Formula; Symmetry; Functional; Result; expt.
Ca2GeB2O7; P-421m; r2SCAN; cell volume per atom 10.5 Å³ per atom; -
defect chalcopyrite zinc aluminum selenide; -; vdW-DF-cx; theoretical minimum direct band gap 2.21 eV; band gap = 3.52 eV (13 K, optical energy gap)
baddeleyite-type scandium oxyfluoride; -; r2SCAN; bulk elastic modulus 156 GPa; -
Ca2MgTeO6; R-3; r2SCAN; cell volume per atom 11.7 Å³ per atom; -
monoclinic TlBaOBr; P21/m; rev-vdW-DF2; theoretical E_g 2.35 eV; -
tetragonal PrCo2As2; I4/mmm; r2SCAN; E_f -0.74 eV per atom; -
hexagonal KZnP; P63/mmc; r2SCAN; cell volume per atom 24.1 Å³ per atom; volume = 24.48 Å³/atom (diffraction)
ZrO2: monoclinic ZrO2 with 2 Al and 1 O added, and 2 Zr removed, in charge state −1, structure 8e8def; -; PBEsol; net change in energy since the start 0.01 eV; -